According to PBE, TiTa3Si4 (Pm-3m) has a cell volume per atom of 17 Å³ per atom.
According to WC, Mn2CaSrO5 (Pmmm) has a net spin moment of 0.8 μ_B/atom.
At the PET-MAD-S 1.6 (machine-learned potential) level, Zr6CN3 (R3) shows an E_form of -1.5 eV per atom.
According to PET-OMAD-S (machine-learned potential), AuIrMo6 (Pm-3) (+2% biaxial strain in the (110) plane) has a cell volume per atom of 16 Å³ per atom.
At the r2SCAN level, VNbO5 (Cm) shows a minimum first-shell coordination distance d_min of O of 1.583 Å and a maximum distance from O to its first-shell neighbors of 2.168 Å.
At the PBE level, Bi4Mg4SrBa (P-3m1) (-1.2% uniaxial strain along [1-100]) shows an a of 4.846 Å, a c lattice constant of 16.41 Å, a crystallographic density Dx of 5.717 g/cc, a ⟨dNN⟩ of 3.072 Å, a minimum first-shell coordination distance d_min of Ba of 3.579 Å and a maximum distance from Ba to its first-shell neighbors of 3.589 Å.
According to PET-OMat-S (machine-learned potential), HgNdMgRb (F-43m) (remark: not the ground state) has a Hill shear modulus of 9.54 GPa, a Young's modulus (Voigt–Reuss–Hill average) of 24.98 GPa, an elastic constant C11 of 30.56 GPa, an elastic constant C12 of 17.54 GPa, an elastic constant C44 of 12.32 GPa and a VRH Poisson's ratio of 0.310.
At the PBE+U level, PbV6Zr2O18 (P-1) shows a cell volume per atom of 12 Å³ per atom.
Experimentally, Ba2Si (Pnma) has a formation enthalpy of -107 kJ/mol (powder, Knudsen effusion vapour pressures). According to PBE, Ba2Si (Pnma) has an E_form of -0.3 eV per atom.
At the PBEsol level, Al8P3As5 (Pm) shows a mh* (harmonic average over directions) of 0.285 m₀, a Hill shear modulus of 41.67 GPa, a Young's modulus (Voigt–Reuss–Hill average) of 106.0 GPa, a VRH Poisson's ratio of 0.272 and a hardness (Vickers, empirical estimate) of 6.292 GPa.
According to PBEsol, Ga2In2SSe3 (P3m1) (-3% uniaxial strain along [11-20]) has a calculated energy band gap of 0.5 eV.
At the HSE06@PBE level, Ge8SSe3Te4 (C2/m) shows a calculated energy band gap of 0.4 eV.
At the PBE level, AlInY6N8 (C2/m) shows a calculated energy band gap of 0.7 eV.
According to vdW-DF-cx, GeSiO4 (Cmmm) has a mh* (harmonic average over directions) of 1.272 m₀.
At the SevenNet-0 (machine-learned potential) level, silicon pyrophosphate (SiP2O7) (P6_3/m) (-1.5% biaxial strain in the (0001) plane) shows a total energy per atom referenced to zero strain of 2.319 meV/atom and an avg. in-plane stress (+ = tension) of -2.091 GPa.
According to HSE06@PBE, hexagonal lanthanum oxysulfide (P-3m1) (-2.4% uniaxial strain along [0001]) has a calculated energy band gap of 4.5 eV.
At the PBEsol level, hcp Li (P63/mmc) (+1.2% biaxial strain in the (11-20) plane) shows an out-of-plane strain ε⊥ for the (11-20) orientation of -0.910 %.
At the r2SCAN level, LuSiGeNbO8 (I-4m2) (on the lattice of LaSiGeNbO8) shows a mh* (harmonic average over directions) of 3.269 m₀.
According to r2SCAN+rVV10, a 2D sheet of TiPbCl3I3 has an electron affinity χ of 5.1 eV.
At the PBEsol level, Ge5SiN8 (I-4) (+0.5% biaxial strain in the (001) plane) shows a cell volume per atom of 11 Å³ per atom.
According to SevenNet-l3i5 (machine-learned potential), HfFe2PbO6 (R3) has an elastic constant C44 of 38.01 GPa, a VRH Poisson's ratio of 0.326, a longitudinal sound velocity vl (polycrystalline) of 4.856 km/s, a speed of sound (shear waves, polycrystal) of 2.469 km/s and a Debye temperature from elastic wave velocities of 354.8 K.
At the GFN1-xTB (tight binding) level, ruthenium metal (Ru) (-1% biaxial strain in the (0001) plane) shows a softest optical mode frequency at q = 0 (negative if unstable) of 159.3 cm^-1.
At the PBE level, AlGa4In3As8 (Pm) (+2% biaxial strain in the (001) plane) shows a maximum distance from In to its first-shell neighbors of 2.678 Å and an out-of-plane strain ε⊥ for the (001) orientation of -1.077 %.
At the PBEsol level, Cd2Sn2S3Se (Cm) shows an a of 13.09 Å, a unit cell dimension b of 4.011 Å, a c lattice constant of 6.939 Å, a crystallographic density Dx of 5.905 g/cc, a ⟨dNN⟩ of 2.719 Å and a β angle of the conventional unit cell of 100.3 deg.
At the PBEsol level, 2H-indium(III) arsenide shows a softest optical mode frequency at q = 0 (negative if unstable) of 36.01 cm^-1.
At the PBEsol level, B3Al3N4P2 (Cm) shows a mh* (harmonic average over directions) of 0.968 m₀.
At the rev-vdW-DF2 level, SnGe3Te4 (Pm) shows an E_form of -0.1 eV per atom.
As measured, Bi2Se3 (R-3m) has a volume of 28.38 Å³/atom (diffraction). According to LDA, alpha-bismuth(III) selenide has a cell volume per atom of 27 Å³ per atom.
According to PET-MAD-S 1.6 (machine-learned potential), WVN2 (Imm2) (-1% uniaxial strain along [100]) has a cell volume per atom of 9 Å³ per atom.
According to PBEsol, NbTaN (P3m1) (+1% uniaxial strain along [0001]) has a cell volume per atom of 13 Å³ per atom.
According to MACE-MPA-0+D3(BJ) (machine-learned potential), BST50 (BaSrTi2O6) (Cm) has a softest optical mode frequency at q = 0 (negative if unstable) of 99.65 cm^-1.
At the AM05 level, Ca3BiCl3 (Pm-3m) (remark: without LO-TO splitting) shows a highest-frequency Γ mode without LO–TO splitting of 251 cm^-1.